Simulation summary

At the PBEsol level, Sn₂Ge₃Se₃Te₂ (#160) shows a volume of 25 Å³ per atom. According to PBEsol, YBa₂NbO₆ (yttrium barium niobium oxide) (#123) (fixed ScBa₂NbO₆ cell) (remark: doubtful) has a computed band gap of 0.0 eV. In the lab, unstrained YBa2NbO6 (Fm-3m) shows a band gap of 3.8 eV (powder, diffuse reflectance). At the r2SCAN level, ordered Sn₁.₅Si₁.₅N₄ (#5) shows a density of 5.418 g/cm³, a mean distance to the nearest neighbour of 1.798 Å, a lattice constant a of 9.709 Å, a lattice constant b of 7.032 Å, a lattice constant c of 6.769 Å and a β of the conventional cell of 132.9 °. At the r2SCAN level, a sheet of WSeTe (-1.2% biaxial strain in its plane) shows an electron affinity of 3.4 eV. At the PBEsol level, ordered SnS₀.₅Se₀.₅ (#25) shows a lattice constant a of 4.131 Å, a lattice constant b of 5.859 Å, a lattice constant c of 4.169 Å, a density of 5.735 g/cm³ and a mean distance to the nearest neighbour of 2.850 Å. According to PBEsol, SrTiO3 (P4mm) has an energy of formation of -3.3 eV per atom. Experiment gives SrTiO3 (perovskite, Pm-3m) a formation enthalpy of -397 kcal/mol (298 K). According to PBE, Pt₂NCl (#77) has a density of states within about 0.4 eV of the Fermi level of 0.614 states/eV per atom. At the PBEsol level, SnPtTe₄ (tin platinum telluride) (#10) (uniaxial [010] strain of -2.4%) shows a density of states within about 0.2 eV of the Fermi level of 0.382 states/eV per atom, an energy relative to the unstrained cell of 3.691 meV/atom and a uniaxial stress, positive in tension of -1.744 GPa. According to r2SCAN, SrCuFeO3 (P2/m) has a largest spin moment on one atom of 2.762 μB. According to SevenNet-l3i5+D3(BJ) (machine-learned potential), ordered In₀.₅Al₁.₅O₃ (#8) has an energy of formation of -2.7 eV per atom. According to SevenNet-l3i5 (machine-learned potential), Sn₃In₂O₆ (tin indium oxide) (#139) (remark: doubtful: it relaxed to a cell whose proportions differ from the given one's by over 8%; without LO-TO splitting) has a top optical phonon of 510 cm⁻¹. According to PBEsol, Pb2AlTaO6 (P4/mmm) (+1% biaxial strain in the (001) plane, other dimensions held) (remark: doubtful) has a mean electron mass of 0.44 electron masses. According to revPBE+D3(BJ), an ultrathin sheet of ZnCl₂ (zinc(II) chloride) (biaxial strain ε∥ = -2%) has a computed smallest direct gap of 4.732 eV. At the mBJ level, Y₂InGaO₆ (yttrium indium gallium oxide) (#187) shows a computed smallest direct gap of 4.515 eV. At the MEAM (force field) level, CrFe₂Co₂Ni₇ intermetallic (#115) (remark: without LO-TO splitting) shows a top optical phonon of 299 cm⁻¹. According to revPBE+D3(BJ), AsBNP (#156) has a volume of 13 Å³ per atom. At the LDA level, an ultrathin sheet of SbI₃ (antimony(III) iodide) (remark: without LO-TO splitting) shows a top optical phonon of 186 cm⁻¹. At the vdW-DF-cx level, Pt₅InP (platinum indium phosphide) (#123) shows a density of states within about 0.2 eV of the Fermi level of 0.183 states/eV per atom. At the PBEsol level, MnRu₂Co intermetallic (#156) (remark: doubtful) shows a largest spin moment on one atom of 0.550 μB. According to LDA, ordered Ge₀.₂₅Si₀.₇₅O₂ (#12) has a hole mass (harmonic mean over directions) of 1.221 m_e. According to PBE, RuO2 (Pa-3) has a density of states within about 0.4 eV of the Fermi level of 0.498 states/eV per atom. At the EAM (force field) level, AgCo₂Ni intermetallic (#139) shows a shear modulus (Hill average) of 41.60 GPa, a Young's modulus (Hill average) of 114.0 GPa, an elastic constant C11 of 171.2 GPa, an elastic constant C12 of 138.7 GPa, an elastic constant C13 of 130.2 GPa and an elastic constant C33 of 182.1 GPa. According to PBEsol, In₂GaAlSb₄ (indium gallium aluminum antimonide) (#115) has an energy of formation of -0.1 eV per atom. At the SevenNet-0 (machine-learned potential) level, ZrMoN₂ (zirconium molybdenum nitride) (#164) shows a lowest optical phonon at the zone centre (negative if imaginary) of 96.38 cm⁻¹.